Computed values

| formula | symmetry | functional | result | expt. |
|---|---|---|---|---|
| orthorhombic Mg5In6Al | Immm | PET-OMAD-S (machine-learned potential) | shear modulus (Hill average) 12.37 GPa; Young's modulus (Hill average) 33.88 GPa; Poisson's ratio (Hill average) 0.369; longitudinal speed of sound in a polycrystal 3.382 km/s; transverse speed of sound in a polycrystal 1.539 km/s; elastic Debye temperature 183.8 K | - |
| γ′-Ni3Al | Pm-3m | PET-OMat-S (machine-learned potential) | shear modulus (Hill average) 83.92 GPa; Young's modulus (Hill average) 218.8 GPa; elastic constant C11 246.1 GPa; elastic constant C12 155.5 GPa; elastic constant C44 126.7 GPa; Poisson's ratio (Hill average) 0.304 | shear modulus 77.8 GPa (L1_2), Young's modulus 203.1 GPa (polycrystal, 298 K), C11 223 GPa (L1_2, single crystal, 298 K), C12 147.9 GPa (single crystal, 300 K), C44 125.8 GPa (cubic, single crystal), Poisson's ratio 0.305 (polycrystal, 298 K) |